First-principles data

Mo2S3Te (P3m1), uniaxial [11-20] strain of -0.5% by rVV10 → calculated band gap 0.19 eV
PbZnSe2 (I4/mcm) by DFT-LDA → calculated band gap 0.00 eV
3C-silicon carbide (F-43m) by hybrid DFT (HSE06) → calculated band gap 2.24 eV; vs lab value: band gap = 2.39 eV (cubic, 300 K)
GeSb2Se2Te2, freestanding sheet by DFT (r2SCAN) → calculated band gap 0.77 eV
InIO3 (P6_3) by r2SCAN+D3(BJ) → calculated band gap 0.00 eV
TaTi3Si4 (Pmmm), -0.5% biaxial strain in the (100) plane by DFT (PBE) → calculated band gap 0.00 eV
cinnabar-type mercuric selenide (P3_221), +1.5% (0001) biaxial strain by HSEsol → calculated band gap 1.21 eV; vs lab value: unstrained HgSe (F-43m): band gap = 0.0 eV (zero-gap material)
baddeleyite (zirconium dioxide) by HSE06@PBE → calculated band gap 5.56 eV; vs lab value: band gap = 5.5 eV
zinc metastannate (R32), +2% (0001) biaxial strain by HSE06@PBE → calculated band gap 2.83 eV; vs lab value: ZnSnO3 (phase not stated): band gap = 3.5 eV (1e+20 carriers per cm³)
In3Te2S (P-3m1), +1.5% (0001) biaxial strain by DFT (r2SCAN) → calculated band gap 0.00 eV
TiMo3CN3 (P3m1), +2.25% [1-100]/[0001] shear strain by DFT (r2SCAN) → calculated band gap 0.00 eV
TaTiS3Te (P3m1), at 0.5 GPa by DFT (PBE) → calculated band gap 0.00 eV